Computed values

Hf3SSe5 (P31m) was studied in HSEsol, where its theoretical smallest direct gap equals 2.018 eV.

Within GW (G0W0@r2SCAN), Rb2CdGeSe4 (I-4) (keeping the K2CdGeSe4 lattice) is found to have a theoretical smallest direct gap of 3.146 eV and a median energy of optical excitations of 6.909 eV.

SrAg2SnS4 (I222) (uniaxial [010] strain of -1.6%) was studied in DFT-HSE06, where its theoretical smallest direct gap equals 2.015 eV.

Within DFT-PBEsol, ScIn3S6 (R-3) ((10-10) biaxial strain, ε = -1%) is found to have a theoretical smallest direct gap of 1.292 eV.

beta-PbO was studied in HSE06+D3, where its theoretical smallest direct gap equals 3.459 eV. Experimentally, PbO (P4/nmm) has a smallest direct gap of 2.84 eV (300 K, optical absorption).

Bi2Al2Te3S3 (Pm) was studied in optB88-vdW, where its theoretical smallest direct gap equals 0.737 eV.

Within HSE06+D3, Bi4Te4SeS (P2/m) (-1.5% uniaxial strain along [010]) is found to have a theoretical smallest direct gap of 0.772 eV, a strain energy of 1.481 meV per atom and an axial stress under uniaxial loading (tensile positive) of -0.974 GPa.

SbGaO2Se (P4mm) ((001) biaxial strain, ε = +0.75%) was studied in vdW-DF-cx, where its theoretical smallest direct gap equals 1.408 eV.